## Ba2ZrTiN4 (P4mm), (001) in-plane biaxial strain of -1.2%
LDA results
remark: without LO-TO splitting
highest-frequency Γ mode without LO–TO splitting: 775 1/cm

## Zr3CuZn2 (P4/mmm)
PBEsol results
remark: without LO-TO splitting
highest-frequency Γ mode without LO–TO splitting: 194 1/cm

## RhAsSe (P213), (111) in-plane biaxial strain of -0.75%
PBEsol results
remark: without LO-TO splitting
highest-frequency Γ mode without LO–TO splitting: 282 1/cm

## Bi2S2Se (Immm)
MACE-MPA-0 (machine-learned potential) results
remark: without LO-TO splitting
highest-frequency Γ mode without LO–TO splitting: 210 1/cm

## LaHfSbO6 (P312)
r2SCAN+D3(BJ)-ATM results
remark: without LO-TO splitting
highest-frequency Γ mode without LO–TO splitting: 665 1/cm

## orthorhombic CdP2
r²SCAN results
remark: without LO-TO splitting
highest-frequency Γ mode without LO–TO splitting: 464 1/cm
expt.: CdP2 (P43212): highest zone-centre phonon = 465.7 cm⁻¹ (single crystal, infrared reflectance)

## Ra2LaSbO6 (R-3)
PBEsol results
remark: without LO-TO splitting
highest-frequency Γ mode without LO–TO splitting: 702 1/cm

## O1-NiO2 (P-3m1), +3% shear strain between [11-20] and [0001]
r2SCAN+D3(BJ) results
remark: without LO-TO splitting
highest-frequency Γ mode without LO–TO splitting: 682 1/cm

## TaNbFe (Imma)
PBEsol results
remark: without LO-TO splitting
highest-frequency Γ mode without LO–TO splitting: 348 1/cm

## BaPtAlSn2 (Imm2)
r²SCAN results
remark: without LO-TO splitting
highest-frequency Γ mode without LO–TO splitting: 275 1/cm

## TaNb3As4O4 (Cm)
MACE-MPA-0 (machine-learned potential) results
remark: without LO-TO splitting
highest-frequency Γ mode without LO–TO splitting: 634 1/cm

## NiSbO2 (C2221)
r²SCAN results
remark: without LO-TO splitting
highest-frequency Γ mode without LO–TO splitting: 574 1/cm

## Cd2MgS2Te (I-4m2)
r²SCAN results
remark: without LO-TO splitting
highest-frequency Γ mode without LO–TO splitting: 329 1/cm

## Be2Zn4Se4STe (P1)
r²SCAN results
remark: without LO-TO splitting
highest-frequency Γ mode without LO–TO splitting: 469 1/cm

## CsRbV2N4 (F-43m)
PBEsol results
remark: without LO-TO splitting
highest-frequency Γ mode without LO–TO splitting: 1055 1/cm

## SrCd2TeO6 (R-3)
r2SCAN+D4 results
remark: without LO-TO splitting
highest-frequency Γ mode without LO–TO splitting: 723 1/cm

## Ca4PCl5 (C2/m), uniaxial ε_[100] = +2%, ε_⊥ = 0
PBEsol results
remark: without LO-TO splitting
highest-frequency Γ mode without LO–TO splitting: 291 1/cm

## TiAu2 (I4/mmm)
PET-OMat-S (machine-learned potential) results
remark: without LO-TO splitting
highest-frequency Γ mode without LO–TO splitting: 205 1/cm

## CrNi2Ag (P4/mmm), at 2.5 GPa
r²SCAN results
remark: without LO-TO splitting
highest-frequency Γ mode without LO–TO splitting: 310 1/cm

## orthorhombic PtSi (Pnma), (100) in-plane biaxial strain of -1.5%
r²SCAN results
remark: without LO-TO splitting
highest-frequency Γ mode without LO–TO splitting: 419 1/cm

## CsNaLiTaS4 (I-4), at 1 GPa
r²SCAN results
remark: without LO-TO splitting
highest-frequency Γ mode without LO–TO splitting: 441 1/cm

## MgCd2Zn3Te6 (P3m1)
PBEsol results
remark: without LO-TO splitting
highest-frequency Γ mode without LO–TO splitting: 277 1/cm

## Y3LuB4 (Cm), (001) in-plane biaxial strain of -1.6%
r²SCAN results
remark: without LO-TO splitting
highest-frequency Γ mode without LO–TO splitting: 995 1/cm

## CaF2-type PtAl2, uniaxial [111] strain of +1.2%
MEAM (force field) results
remark: without LO-TO splitting
highest-frequency Γ mode without LO–TO splitting: 396 1/cm